Computed values

DFT-PBE gives C54-titanium disilicide ([010] axis strained uniaxially by +1.5%) a mean atomic volume of 14.3 Å³ per atom. Experiment gives unstrained TiSi2 (Fddd) a volume of 14.14 Å³/atom (diffraction).
DFT-PBE gives InB₃N₄ in P4̄3m ((001) in-plane biaxial strain of +1.5%) a mean atomic volume of 8.3 Å³ per atom.
PET-OMAD-S (machine-learned potential) gives rock-salt lithium chloride in Fm3̄m (pressurized to 7.5 GPa) a mean atomic volume of 14.0 Å³ per atom. Experimentally, LiCl (Fm-3m) at ambient pressure has a volume of 17.00 Å³/atom (diffraction).
DFT-PBE gives LaCu₂Si₂ in I4/mmm a mean atomic volume of 17.2 Å³ per atom.
DFT (LDA) predicts that BeSO4 in I-4 (-1% biaxial strain in the (001) plane) has a mean atomic volume of 11.1 Å³ per atom. In the lab, unstrained BeSO4 (I-4) shows a volume of 11.59 Å³/atom (diffraction).
PET-OMat-S (machine-learned potential) predicts that willemite-II silicon nitride has a mean atomic volume of 9.8 Å³ per atom. Experiment gives Si3N4 (P63/m) a volume of 10.42 Å³/atom (diffraction).
PET-OMAD-S (machine-learned potential) gives CSi₃ in P3m1 a mean atomic volume of 14.5 Å³ per atom.
DFT (LDA) gives B2NP in P-4m2 a mean atomic volume of 8.5 Å³ per atom.
DFT-PBEsol predicts that cassiterite (tin dioxide) (pressurized to 12 GPa) has a mean atomic volume of 11.6 Å³ per atom. In experiments on SnO2 (P42/mnm) at ambient pressure, the volume is 11.92 Å³/atom (diffraction).
PBE+rVV10L gives VCoSi in F4̄3m a mean atomic volume of 13.2 Å³ per atom. When VCoSi (Pnma) is measured, the volume is 12.23 Å³/atom (293 K, diffraction).
DFT (r2SCAN) gives hexagonal Ni₃Sn a mean atomic volume of 12.5 Å³ per atom. As measured, it has a volume of 12.89 Å³/atom (diffraction).
DFT-PBEsol gives δ-Al₃Ni₂ a mean atomic volume of 13.5 Å³ per atom.
SCAN gives B2 PdBe in Pm-3m a mean atomic volume of 11.0 Å³ per atom. As measured, it has a volume of 11.13 Å³/atom (diffraction).
PET-OMAD-S (machine-learned potential) predicts that VNbN2 in P-6m2 has a mean atomic volume of 9.4 Å³ per atom.
r²SCAN+D3(BJ)-ATM gives SrSi₂ (strontium disilicide) in P6/mmm a mean atomic volume of 22.3 Å³ per atom. Experimentally, SrSi2 (P4132) has a volume of 23.26 Å³/atom (diffraction).
DFT-PBE predicts that AlB2-type NbB2 in P6/mmm has a mean atomic volume of 9.4 Å³ per atom.
DFT-PBEsol gives HfZrN₂ in P4/mmm a mean atomic volume of 11.6 Å³ per atom.
PET-OMAD-S (machine-learned potential) predicts that RhIrAl₂ in P4/mmm has a mean atomic volume of 13.2 Å³ per atom.
DFT (LDA) predicts that rock-salt MgSe in Fm-3m has a mean atomic volume of 19.6 Å³ per atom.
DFT (r2SCAN) gives GaBAs₂ in R3m a mean atomic volume of 18.1 Å³ per atom.
WC predicts that Ag in Fm-3m (-1% biaxial strain in the (001) plane) has a mean atomic volume of 16.9 Å³ per atom. Experiment gives unstrained Ag (Fm-3m) a volume of 17.06 Å³/atom (diffraction).
PET-MAD-S 1.6 (machine-learned potential) predicts that cubic sodium sulfide (pressurized to 1.5 GPa) has a mean atomic volume of 21.9 Å³ per atom. Experiment gives Na2S (Fm-3m) at ambient pressure a volume of 23.39 Å³/atom (diffraction).
GFN1-xTB (tight binding) predicts that w-indium nitride (pressurized to 3 GPa) has a mean atomic volume of 16.8 Å³ per atom. In experiments on InN (P63mc) at ambient pressure, the volume is 15.39 Å³/atom (diffraction).
DFT-PBEsol predicts that hcp La in P63/mmc has a mean atomic volume of 34.6 Å³ per atom. In experiments on La (Fm-3m), the volume is 37.30 Å³/atom (diffraction).